Simulation summary

1. titanium nitride bromide (space group Pmmn, #59), in the HfNBr lattice: r2SCAN+D3(BJ) avg. NN distance r_NN 2.244 Å, ⟨d⟩ from the Ti site to its 4 NNs 2.058 Å
2. InAl3N4 (space group Amm2, #38), under biaxial strain of +3% in the (001) plane: GGA-PBEsol lowest Γ-point phonon frequency excluding acoustic modes (imaginary reported as negative) 137.1 cm^-1, average lattice thermal conductivity at 300 K 69.63 W/(m·K), Tr(κ_L)/3 at 300 K with zero isotopic mass variance 70.01 W/(m·K)
3. CaCdSn3O8 (space group Cm, #8): LDA (remark: doubtful: it includes the strain energy of another functional's geometry) ΔH_f -2.18 eV atom⁻¹
4. InAl3Sb2As2 (space group Cm, #8), under biaxial strain of +0.8% in the (010) plane: r²SCAN E_strain 1.356 meV per atom, average in-plane stress (tensile positive) 0.985 GPa
5. GaBAs2 (space group R3m, #160), under 5 GPa: M08-SO calculated E_gap 2.73 eV
6. Co3Ge (space group I4/mmm): r²SCAN (remark: doubtful) average volume per atom 11.2 Å3/atom
7. HfCoNiSi3 (space group R3m, #160), under biaxial strain of +0.5% in the (0001) plane: GGA-PBEsol (remark: without LO-TO splitting) highest optical phonon frequency at Γ 343 cm^-1
8. MgFeGa (space group I4mm): HISS (remark: not the ground state; doubtful: it relaxed to a cell whose proportions differ from the given one's by over 8%) calculated E_gap 0.00 eV
9. CrIr3 (space group Pm-3m): vdW-DF2 lowest Γ-point phonon frequency excluding acoustic modes (imaginary reported as negative) 107.4 cm^-1
10. V2B3 (space group Cmcm, #63), under biaxial strain of -1% in the (001) plane: r²SCAN average volume per atom 8.1 Å3/atom [measured: unstrained V2B3 (Cmcm): volume 8.41 Å³/atom (diffraction)]
11. LaMgAg (space group I4/mmm, #139): r²SCAN calculated E_gap 0.00 eV
12. CsNaSe (space group P42/mmc, #131): HSE average volume per atom 40.9 Å3/atom [measured: CsNaSe (P4/nmm): volume 33.56 Å³/atom (diffraction)]
13. In4NSb3 (space group R3m): HSE calculated E_gap 0.00 eV
14. Al4N3As (space group Pmm2, #25): r²SCAN lowest Γ-point phonon frequency excluding acoustic modes (imaginary reported as negative) 134.7 cm^-1
15. Ti6Nb3Ni2Pd (space group Cmmm): GGA-PBEsol (remark: doubtful: it relaxed to a cell whose proportions differ from the given one's by over 8%) incompressibility 156 GPa
16. H5NBr2 (space group Imm2, #44): PBEsol+D3(BJ) hole effective mass (harmonic mean over directions) 1.504 m_0, G_H 5.57 GPa, Young's modulus (Voigt–Reuss–Hill average) 15.12 GPa, Poisson's ratio (Hill) 0.358
17. MgTiAuCu (space group F-43m, #216): r²SCAN ρ(300 K) 34.7 μΩ-cm
18. BaAg2Sn2 (space group I4/mmm, #139), (100)-plane biaxial strain: +1.5%, cell clamped out of plane: GGA-PBEsol density of states N(E) averaged over approximately E_F ± 0.2 eV 0.374 states/eV per atom, E_strain 4.982 meV per atom, average in-plane stress (tensile positive) 1.965 GPa
19. Zr2Co2Zn (space group C2/m, #12): r²SCAN average volume per atom 15.6 Å3/atom
20. KSnSe2S (space group P-1, #2): GGA-PBEsol (remark: doubtful) static dielectric constant 12.9
21. ZrSiO4 (space group I41/amd), +2% biaxial strain in the (110) plane: GGA-PBEsol (remark: without LO-TO splitting) highest optical phonon frequency at Γ 970 cm^-1 [measured: unstrained ZrSiO4 (zircon, tetragonal, I41/amd): highest zone-centre phonon 1008 cm⁻¹ (Raman spectroscopy)]
22. InNi2Si2 (space group I4/mmm, #139), in the MgNi2Si2 lattice: WC density of states N(E) averaged over approximately E_F ± 0.2 eV 0.533 states/eV per atom
23. potassium auride (space group P-6m2, #187): PBEsol on HSE06 bands + SOC electron mobility (directional average, 300 K) 65.42 cm² V⁻¹ s⁻¹, basal-plane electron mobility at 300 K 37.62 cm² V⁻¹ s⁻¹, c-axis electron mobility at 300 K 121.0 cm² V⁻¹ s⁻¹
24. Au3PtGa4 (space group P4/mmm, #123): GGA-PBEsol lowest Γ-point phonon frequency excluding acoustic modes (imaginary reported as negative) 12.24 cm^-1